Simulation summary

At the r²SCAN level, MoPtZn (P4mm) (remark: doubtful) shows an intrinsic resistivity at 300 K of 38.1 μΩ-cm. According to r²SCAN, Ba3V2O8 (R-3m) has a volume per atom of 15.9 A^3/atom. In the lab, it shows a volume of 15.88 Å³/atom (diffraction). At the r²SCAN+SOC level, MgSc2Ta (Cmmm) (remark: doubtful: it includes the strain energy of another functional's geometry) shows an enthalpy of formation of 0.04 eV atom⁻¹. According to HISS+SOC, kesterite-type Cu₂ZnGeTe₄ (uniaxially strained by +2% along [100], zero transverse strain) has a calculated band gap E_g of 0.75 eV. According to GGA-PBEsol, TiTa₂NbC₄ (Pmm2) has an intrinsic resistivity at 300 K of 17.1 μΩ-cm. At the HSE level, ordered Sc₀.₃₇₅In₀.₃₇₅Al₀.₂₅N (P2/m) shows a calculated band gap E_g of 3.15 eV. At the r²SCAN+D3(BJ)-ATM level, Cs₃At₂IBr₃Cl₃ (Cm) shows an average ε_∞ of 3.376 and a zero-frequency electronic refractive index (directional average) of 1.837. According to r²SCAN+SOC, Ti₂VPd₃Ge₃ (Amm2) (remark: not the ground state; doubtful) has an enthalpy of formation of -0.57 eV atom⁻¹. According to DFT-LDA, ordered Cd₀.₂₅Mg₀.₇₅S₀.₅Te₀.₅ (Pm) has a calculated minimum direct energy gap of 0.990 eV. According to GGA-PBEsol, BaHSCl (P63mc) has a volume per atom of 25.0 A^3/atom. According to mBJ, SrO₃ (Aea2) has a calculated minimum direct energy gap of 5.181 eV. According to LAK, ordered FeSn₁.₅Si₀.₅ (I4mm) has a magnetization M of 0.70 μ_B/atom. According to GGA-PBEsol, RuPdZn2 (P4/mmm) has a Debye temperature from elastic constants of 360.3 K. According to GGA-PBEsol, Ba₃W₂N₆ (I4/mmm) has an electronic DOS in a window of about ±0.4 eV centered on the Fermi energy of 0.140 states/eV per atom, a Hill-averaged shear modulus G_H of 58.14 GPa, a VRH Young's modulus of 149.6 GPa, a second-order elastic constant C11 of 246.5 GPa, a second-order elastic constant C12 of 119.6 GPa and a second-order elastic constant C13 of 59.19 GPa. At the r²SCAN+rVV10 level, molybdic anhydride-II (P2₁/m) ((001) biaxial strain, ε = +1.5%) shows an energy relative to the unstrained structure of 3.704 meV atom⁻¹ and an average in-plane stress (tensile positive) of 3.134 GPa. At the PET-OMat-S (machine-learned potential) level, SrAg2Y (Fm-3m) shows a volume per atom of 26.8 A^3/atom. At the HSE level, Ta₂NbGa₂ (P4/mbm) shows an enthalpy of formation of -0.40 eV atom⁻¹. At the HSE level, HfTiSi (I4/mmm) shows a compression modulus of 147 GPa. At the HSEsol level, TaFePtPd (I-4m2) ((001) biaxial strain, ε = -1%) shows a volume per atom of 14.4 A^3/atom. According to AM05, Sc₂NiIn (P4/mmm) has a volume per atom of 18.5 A^3/atom. According to PET-OMat-S (machine-learned potential), ordered GeS₁.₅Se₀.₂₅Te₀.₂₅ (R3m) has a compression modulus of 47 GPa. According to HSE, Ta₅Cu (C2/m) has a lowest zone-center optical phonon frequency (negative if imaginary) of 97.90 cm^-1. According to r²SCAN+rVV10, ordered TiSSe₀.₅Te₀.₅ (P3m1) has an enthalpy of formation of -1.32 eV atom⁻¹. According to r²SCAN, AlPt2Ga (I4/mmm) has a resistivity–mean free path product in the basal plane of 7.922 10⁻¹⁶ Ω m² and a ρλ along the c-axis of 7.930 10⁻¹⁶ Ω m².